Simulation summary

Compound & Space group & Case & Method & Remark & Computed bandgap energy [eV] & expt. \\
\hline
ScGe2SbSe4S & Cm & - & r²SCAN & - & 0.8 & - \\
Cs2PuBr3Cl3 & P1 & - & HSE06+SOC & - & 2.4 & - \\
BaSiO3 & P212121 & - & HSE06 & - & 6.4 & - \\
Sc2PN & P4/mmm & under 4.5 GPa & HSE12 & - & 0.0 & - \\
Pb2CaMoO6 & C2/m & keeping the Ba2CaMoO6 lattice & optB86b-vdW & - & 1.4 & - \\
Ti2ZnGe3 & Amm2 & (100)-plane biaxial strain: +2%, cell clamped out of plane & r2SCAN+SOC & - & 0.0 & - \\
tetragonal SrZrO3 & - & - & HSE06 & - & 5.2 & - \\
ZrMo3CN3 & P3m1 & - & OFR2 & - & 0.0 & - \\
ZrWPtS6 & P3m1 & - & rVV10 & - & 0.0 & - \\
Er3InO & Pm-3m & - & WC & - & 0.0 & - \\
GaAlBiSb & Cc & +1.5% shear strain between [001] and [010] & HISS & - & 0.9 & - \\
Lu2SiS & R-3m & - & r2SCAN+SOC & - & 0.0 & - \\
Cd4SnS5 & I4/mmm & under 1 GPa & PBEsol & - & 0.0 & - \\
ZnTlAlSeS2Te & P1 & - & DD-r2SCANH & - & 1.9 & - \\
Rh3Zn2Sb & P-3m1 & - & r²SCAN & - & 0.0 & - \\
MgV2Cl6 & C2/m & - & PBEsol+DMFT & not the ground state & 3.1 & - \\
SnPbSi & Imm2 & on the lattice of SnGeSi & PBEsol & - & 0.0 & - \\
Cu2AlBS4 & I-4 & -0.8% biaxial strain in the (001) plane & HISS & - & 3.5 & - \\
Pb7S2Se2Te3 & R-3m & - & HSE12 & - & 1.1 & - \\
pseudocubic Si3P4 & P-43m & -1.5% (110) biaxial strain & vdW-DF & - & 0.5 & - \\
SnGe3S4 & Pm & - & N12-SX & - & 1.6 & Ge0.75Sn0.25S (Pnma): band gap 1.4 eV (nanostructure, diffuse reflectance) \\
In2Au4PBi & I4/mmm & - & HISS & doubtful: it relaxed to a cell whose proportions differ from the given one's by over 8% & 0.0 & - \\
Au2PtIn & I4/mmm & - & SG4 & - & 0.0 & - \\
Ta5Ru & Cmmm & +4.5% [100] uniaxial strain & HISS & - & 0.0 & - \\
Co4MnNi3B4 & Amm2 & - & HSE06 & - & 0.0 & - \\
GeO & P63mc & - & HSE06 & - & 2.2 & - \\
SnS & P63mc & - & HSE06 & - & 0.7 & SnS (orthorhombic, Pnma): band gap 1.1 eV (approximate) \\
Hg3ZnSe4 & R3m & - & CAM-B3LYP & - & 2.5 & - \\
VWN2 & Pmm2 & - & HSE06 & - & 0.0 & - \\
AuZn2 & C2/m & - & HSE12s & - & 0.0 & - \\
Sr2MgSe3 & Immm & - & r²SCAN & - & 2.8 & - \\
TaAs & I41md & uniaxially strained by +1.5% along [001], zero transverse strain & r²SCAN & - & 0.0 & - \\